First-principles data

* RbF (No. 194): MACE-MPA-0 (machine-learned potential) volume 27.9 Å³/atom [experiment: RbF (Fm-3m): volume 22.43 Å³/atom (diffraction)]
* Zr3CN2 (No. 12), ordering with C2/m symmetry, 56% of pairs unlike: DFT-PBEsol formation enthalpy -1.66 eV per atom